First-principles data

Within r2SCAN, LaY2AlC (space group P4/mmm) is found to have a computed band gap of 0.00 eV.
Within r²SCAN50, B5N2P2As (space group I-4m2) (-3% [001] uniaxial strain) is found to have a computed band gap of 3.37 eV.
Within HSE06, Pb2CaMoO6 (space group C2/m) (at the lattice parameters of Ba2CaMoO6) is found to have a computed band gap of 2.29 eV.
Ca3AlO4F (space group I4/mcm) (at the lattice parameters of Sr3AlO4F) was studied in r²SCAN+D3(BJ)-ATM, where its computed band gap equals 4.23 eV.
CsYSeTe (space group R3m) was studied in HSE06, where its computed band gap equals 2.09 eV.
Within r²SCAN+rVV10, Ti2AgGa (space group Fm-3m) (on the lattice of Sc2AgGa) is found to have a computed band gap of 0.00 eV.
Within HSE06+D3, 3R-WS2 (space group R3m) (+3.6% shear strain between [11-20] and [1-100]) is found to have a computed band gap of 1.70 eV. In experiments on unstrained WS2 (3R, R3m), the optical gap is 2.07 eV.
Within TASK, rhombohedral lanthanum aluminum oxide ([1-100], [11-20] shear strain component = +2.25%) is found to have a computed band gap of 4.97 eV. Experiment gives unstrained LaAlO3 (perovskite, R-3c) a band gap of 5.6 eV.
Within PBEsol, CrMn2Si (space group Fm-3m) is found to have a computed band gap of 0.00 eV.
Within vdW-DF, BaCu2BP (space group I4mm) is found to have a computed band gap of 0.00 eV.
Within MS-PBEl, VPdNi2Ge2 (space group P4mm) (under 15 GPa) is found to have a computed band gap of 0.00 eV.
Ti2CuGe (space group P4/mmm) (biaxially strained by -1% in the (001) plane) was studied in r2SCAN, where its computed band gap equals 0.00 eV.
Within GW (G0W0@HSE06), CaSc2TiO6 (space group R3) is found to have a computed band gap of 6.06 eV.
Within PBEsol+D3, germanium monophosphide (space group P-3m1) (at the lattice parameters of SiP) is found to have a computed band gap of 0.00 eV. In experiments on unstrained GeP (C2/m), the band gap is 0.9 eV.
Within HSE06+D3(BJ), W2Ti2S7Se (space group P3m1) (biaxially strained by +3% in the (0001) plane) is found to have a computed band gap of 0.00 eV.
In2Ga5Sb7 (space group I-4m2) was studied in HSE03+SOC (remark: doubtful: the gap is so narrow that the bands may be crossed or inverted), where its computed band gap equals 0.13 eV.
Within LDA, RbBeBr2Cl (space group Cmc21) is found to have a computed band gap of 4.08 eV.
Within HISS, Al3BN2As2 (space group P3m1) is found to have a computed band gap of 0.00 eV.
TlGaSSe (space group C2/m) (+1.5% [100] uniaxial strain) was studied in DD-r²SCANH, where its computed band gap equals 1.00 eV.
Na2BiIO6 (space group Fm-3m) was studied in GW (G0W0@HSE06), where its computed band gap equals 3.16 eV.
LuNiSiN (space group P4/nmm) was studied in HSE06, where its computed band gap equals 0.00 eV.
Within PBEsol0, NaAgLiSb (space group P63mc) (biaxially strained by -1% in the (0001) plane) is found to have a computed band gap of 0.99 eV.
Within HSE06, Fe2Co4NiPtB4 (space group Amm2) is found to have a computed band gap of 0.00 eV.
MnTe (space group Cmc21) (+1.2% biaxial strain in the (100) plane) was studied in PBEsol, where its computed band gap equals 1.12 eV. In the lab, unstrained MnTe (NiAs type, P63/mmc) shows a band gap of 1.3 eV (bulk crystal).